[r²SCAN0] cubic ZnTe: second-order elastic constant C33 = 74.3 GPa, second-order elastic constant C44 = 34.7 GPa, second-order elastic constant C66 = 34.7 GPa [lab value: C44 = 31.2 GPa (300 K)]
[r²SCAN+D4] CoP3 [#204]: second-order elastic constant C33 = 352 GPa, second-order elastic constant C44 = 127 GPa, second-order elastic constant C66 = 127 GPa
[PBE0] CsH2PO4 [#11]: second-order elastic constant C33 = 30.5 GPa, second-order elastic constant C44 = 10.0 GPa, second-order elastic constant C66 = 5.5 GPa
[MS2] wurtzite CdSe: second-order elastic constant C33 = 80.7 GPa, second-order elastic constant C44 = 12.6 GPa, second-order elastic constant C66 = 14.1 GPa [lab value: C33 = 83.6 GPa (hexagonal, single crystal, constant electric field), C44 = 13.2 GPa, C66 = 14.3 GPa]
[PBEsol] langasite-type Ca3Ga3TaSi2O14: second-order elastic constant C33 = 221 GPa, second-order elastic constant C44 = 23.1 GPa, second-order elastic constant C66 = 37.0 GPa [lab value: C33 = 227.3 GPa (296 K, at constant electric field), C44 = 39.02 GPa (4.2 K, ultrasonic pulse-echo), C66 = 40.6 GPa (impedance and pulse-echo)]
[vdW-DF2] CsCl-type CsBr [Pm-3m]: second-order elastic constant C33 = 29.5 GPa, second-order elastic constant C44 = 7.3 GPa, second-order elastic constant C66 = 7.3 GPa [lab value: C44 = 7.49 GPa (cubic, single crystal, 298 K)]
[HSE06] BaV2O6·H2O [#19]: second-order elastic constant C33 = 29.9 GPa, second-order elastic constant C44 = 11.8 GPa, second-order elastic constant C66 = 25.3 GPa
[r²SCAN+D4] cubic CsPbCl3 [#221]: second-order elastic constant C33 = 59.4 GPa, second-order elastic constant C44 = 5.4 GPa, second-order elastic constant C66 = 5.4 GPa [lab value: C44 = 5.04 GPa (by ultrasound)]
[PBE+U] zircon-type BiVO4: second-order elastic constant C33 = 260 GPa, second-order elastic constant C44 = 34.8 GPa, second-order elastic constant C66 = 11.1 GPa
[vdW-DF-cx] monoclinic Ga2O3: second-order elastic constant C33 = 319 GPa, second-order elastic constant C44 = 52.0 GPa, second-order elastic constant C66 = 90.3 GPa
[r²SCANh] Mo2BC [#63]: second-order elastic constant C33 = 618 GPa, second-order elastic constant C44 = 187 GPa, second-order elastic constant C66 = 196 GPa
[vdW-DF-cx] titanite-type CaSi2O5: second-order elastic constant C33 = 357 GPa, second-order elastic constant C44 = 21.1 GPa, second-order elastic constant C66 = 88.7 GPa
[revTPSS] DyVO4 [#141]: second-order elastic constant C33 = 314 GPa, second-order elastic constant C44 = 45.6 GPa, second-order elastic constant C66 = 16.4 GPa [lab value: C66 = 15 GPa (tetragonal I4_1/amd, 298 K, Brillouin scattering)]
[rev-vdW-DF2] wurtzite GaN: second-order elastic constant C33 = 365 GPa, second-order elastic constant C44 = 89.6 GPa, second-order elastic constant C66 = 106 GPa [lab value: C33 = 393.8 GPa (wurtzite, 0 K, through-thickness acoustic resonance), C44 = 103 GPa (wurtzite), C66 = 123 GPa (give or take 10)]
[r²SCAN+U] Fe2SiO4 [Pnma]: second-order elastic constant C33 = 267 GPa, second-order elastic constant C44 = 33.9 GPa, second-order elastic constant C66 = 24.7 GPa
[MS2] rock-salt LiCl: second-order elastic constant C33 = 63.2 GPa, second-order elastic constant C44 = 28.5 GPa, second-order elastic constant C66 = 28.5 GPa [lab value: C44 = 24.95 GPa (single crystal, 295 K)]
[LAK] hexagonal CrH: second-order elastic constant C33 = 159 GPa, second-order elastic constant C44 = 91.3 GPa, second-order elastic constant C66 = 87.9 GPa
[MS2] B20 CoSi: second-order elastic constant C33 = 412 GPa, second-order elastic constant C44 = 125 GPa, second-order elastic constant C66 = 125 GPa [lab value: C44 = 115.9 GPa (single crystal, 300 K)]
[optB86b-vdW] AlB2-type VB2: second-order elastic constant C33 = 490 GPa, second-order elastic constant C44 = 228 GPa, second-order elastic constant C66 = 282 GPa
[r2SCAN] ferroelectric LiNbO3: second-order elastic constant C33 = 242 GPa, second-order elastic constant C44 = 60.0 GPa, second-order elastic constant C66 = 72.9 GPa [lab value: C33 = 245 GPa (trigonal, single crystal, 298 K), C44 = 60 GPa (trigonal, 298 K), C66 = 75 GPa (single crystal, constant electric field)]
[B3LYP] Cr2GeC MAX phase: second-order elastic constant C33 = 232 GPa, second-order elastic constant C44 = 84.0 GPa, second-order elastic constant C66 = 78.3 GPa
[rev-vdW-DF2] MgCr2O4 [#63]: second-order elastic constant C33 = 368 GPa, second-order elastic constant C44 = 120 GPa, second-order elastic constant C66 = 121 GPa
[BLYP] NbRh3 [#221]: second-order elastic constant C33 = 346 GPa, second-order elastic constant C44 = 147 GPa, second-order elastic constant C66 = 147 GPa
[AM05] α-W: second-order elastic constant C33 = 560 GPa, second-order elastic constant C44 = 154 GPa, second-order elastic constant C66 = 154 GPa [lab value: C44 = 161 GPa (cubic, single crystal, 298 K, adiabatic)]
[r²SCAN0] B2 CsCl: second-order elastic constant C33 = 38.0 GPa, second-order elastic constant C44 = 9.2 GPa, second-order elastic constant C66 = 9.2 GPa [lab value: C44 = 8.04 GPa (CsCl type, single crystal, 298 K, adiabatic)]
[RPBE] skutterudite CoAs3: second-order elastic constant C33 = 228 GPa, second-order elastic constant C44 = 74.1 GPa, second-order elastic constant C66 = 74.1 GPa
[vdW-DF3-opt2] Lu [#194]: second-order elastic constant C33 = 102 GPa, second-order elastic constant C44 = 33.0 GPa, second-order elastic constant C66 = 34.0 GPa [lab value: C33 = 80.9 GPa (295 K, measured values compiled by Hearmon), C44 = 26.8 GPa (295 K, measured values compiled by Hearmon), C66 = 28.5 GPa (hcp, single crystal, 147.4 K)]
[optB88-vdW] hcp Hf [P63/mmc]: second-order elastic constant C33 = 199 GPa, second-order elastic constant C44 = 49.4 GPa, second-order elastic constant C66 = 55.1 GPa [lab value: C33 = 203.5 GPa (hcp, single crystal, 73 K, contains 4.1 mass% Zr), C44 = 55.7 GPa (hexagonal, single crystal, 293 K), C66 = 51.9 GPa (hexagonal, single crystal, 298 K)]
[MS2] face-centered cubic Al: second-order elastic constant C33 = 118 GPa, second-order elastic constant C44 = 30.9 GPa, second-order elastic constant C66 = 30.9 GPa [lab value: C44 = 28.34 GPa (single crystal, 298 K)]
[HSEsol] rock-salt KBr: second-order elastic constant C33 = 37.8 GPa, second-order elastic constant C44 = 5.3 GPa, second-order elastic constant C66 = 5.3 GPa [lab value: C44 = 5.1 GPa (cubic, single crystal, 298 K)]
[r2SCAN] Na3Li(SO4)2·6H2O [#161]: second-order elastic constant C33 = 59.2 GPa, second-order elastic constant C44 = 14.7 GPa, second-order elastic constant C66 = 17.7 GPa
[B3LYP] ZrW2O8 [P213]: second-order elastic constant C33 = 150 GPa, second-order elastic constant C44 = 29.8 GPa, second-order elastic constant C66 = 29.8 GPa [lab value: C44 = 27.4 GPa (alpha, cubic, 300 K, resonant ultrasound)]